Computed values

[r2SCAN+rVV10] Co3Ni in Imm2, orthorhombic: density of states within about 0.4 eV of the Fermi level = 0.811 states/eV per atom, spin polarisation near the Fermi level = -67.64 %, largest spin moment on one atom = 1.843 μB
[LDA] Sn2ZrRuO6 in R3m, rhombohedral: density of states within about 0.4 eV of the Fermi level = 0.394 states/eV per atom, spin polarisation near the Fermi level = -46.97 %, largest spin moment on one atom = 1.268 μB
[LDA (VWN)] VCo2Sn in Fm-3m (remark: doubtful): density of states within about 0.4 eV of the Fermi level = 1.121 states/eV per atom, spin polarisation near the Fermi level = 22.40 %
[PW91] Fe2Co2NiPd in P3m1, 1 + 1 superlattice: density of states within about 0.4 eV of the Fermi level = 1.216 states/eV per atom, spin polarisation near the Fermi level = -54.80 %, largest spin moment on one atom = 2.641 μB
[GGA-PBEsol] Li2InSb in P4/mmm, tetragonal: density of states within about 0.4 eV of the Fermi level = 0.299 states/eV per atom
[LDA (VWN)] LiMg in P-3m1, trigonal, (4,4) superlattice: density of states within about 0.4 eV of the Fermi level = 0.426 states/eV per atom
[r²SCAN] NaAgAuAs in Amm2, 1 + 1 superlattice: density of states within about 0.4 eV of the Fermi level = 0.099 states/eV per atom
[vdW-DF-cx] ZrTaSi2 in Pmn2_1, orthorhombic: density of states within about 0.4 eV of the Fermi level = 0.447 states/eV per atom
[LDA] Ru2IrCo in I4/mmm, tetragonal: density of states within about 0.4 eV of the Fermi level = 1.279 states/eV per atom
[GGA-PBE] SiMoN2 in P63/mmc: density of states within about 0.4 eV of the Fermi level = 0.288 states/eV per atom
[PBE+D3(BJ)] ordered Hf0.5Zr0.5Se0.5S0.5Te in Pm, monoclinic, (2,2) superlattice: density of states within about 0.4 eV of the Fermi level = 0.238 states/eV per atom
[GGA-PBEsol] SnMoNi6 in Pmm2, orthorhombic, (1,1) superlattice: density of states within about 0.4 eV of the Fermi level = 0.835 states/eV per atom
[GGA-PBEsol] BaEuCoAgAs2 in Pmm2, orthorhombic, (1,1) superlattice (remark: doubtful): density of states within about 0.4 eV of the Fermi level = 1.263 states/eV per atom, spin polarisation near the Fermi level = 42.31 %
[GGA-PBEsol] ordered Mo0.5W0.5GeSi in Aem2, orthorhombic, (2,2) superlattice: density of states within about 0.4 eV of the Fermi level = 0.183 states/eV per atom
[r²SCAN] TiWAlC in P6_3mc, hexagonal: density of states within about 0.4 eV of the Fermi level = 0.400 states/eV per atom
[WC] HfGeSi in F222, orthorhombic: density of states within about 0.4 eV of the Fermi level = 0.324 states/eV per atom
[LDA] Fe2SbTe in P-6m2: density of states within about 0.4 eV of the Fermi level = 0.945 states/eV per atom, spin polarisation near the Fermi level = -25.79 %, largest spin moment on one atom = 1.213 μB
[r²SCAN] NbMoCr2Al2C2 in P3m1, trigonal, (1,1) superlattice: density of states within about 0.4 eV of the Fermi level = 0.591 states/eV per atom
[GGA-PBEsol] FeCuNi2 in P2/m, monoclinic: density of states within about 0.4 eV of the Fermi level = 1.028 states/eV per atom, spin polarisation near the Fermi level = -59.47 %, largest spin moment on one atom = 2.763 μB
[WC] In2NSb in P-4m2, tetragonal: density of states within about 0.4 eV of the Fermi level = 0.443 states/eV per atom
[GGA-PBEsol] NiB in Pnma, orthorhombic: density of states within about 0.4 eV of the Fermi level = 0.407 states/eV per atom
[GGA-PBEsol] Bi2FeRuO6 in R3, rhombohedral, (1,1) superlattice: density of states within about 0.4 eV of the Fermi level = 0.694 states/eV per atom, spin polarisation near the Fermi level = -3.70 %, largest spin moment on one atom = 3.598 μB
[WC] In4N2SbAs in Pmm2, orthorhombic, (1,1) superlattice: density of states within about 0.4 eV of the Fermi level = 0.276 states/eV per atom
[r²SCAN] ordered Hf0.5Zr0.5N in P-6m2, hexagonal: density of states within about 0.4 eV of the Fermi level = 0.249 states/eV per atom
[LDA] Fe2CoNiB4 in Pm, monoclinic, (2,2) superlattice: density of states within about 0.4 eV of the Fermi level = 0.617 states/eV per atom, spin polarisation near the Fermi level = -38.36 %, largest spin moment on one atom = 0.803 μB
[WC] MoWB4 in P-3m1, 4 + 4 superlattice: density of states within about 0.4 eV of the Fermi level = 0.289 states/eV per atom
[LDA] NbWSe4 in P-6m2: density of states within about 0.4 eV of the Fermi level = 0.399 states/eV per atom
[PW91] Heusler Co2MnSb in Fm-3m, cubic: density of states within about 0.4 eV of the Fermi level = 0.456 states/eV per atom, spin polarisation near the Fermi level = 7.48 %, largest spin moment on one atom = 3.377 μB
[GGA-PBE] Mo6IrPt in P-4m2, tetragonal, (2,2) superlattice: density of states within about 0.4 eV of the Fermi level = 1.052 states/eV per atom
[GGA-PBE] Mo in Im-3m: density of states within about 0.4 eV of the Fermi level = 0.656 states/eV per atom, Drude plasma energy (mean over directions) = 8.839 eV, resistivity times mean free path, ρλ (mean over directions) = 5.829 10⁻¹⁶ Ω m² [experiment: plasma energy = 7.5 eV; Mo (Im-3m): product of resistivity and mean free path = 6.2 10⁻¹⁶ Ω m² (film, 295 K, by Fuchs' model, Fuchs-Sondheimer fit of resistivity against thickness)]
[GGA-PBE] Pt2CuAl in P4/mmm, tetragonal: density of states within about 0.4 eV of the Fermi level = 0.198 states/eV per atom
[LDA] LiAg3 in I4/mmm, tetragonal: density of states within about 0.4 eV of the Fermi level = 0.283 states/eV per atom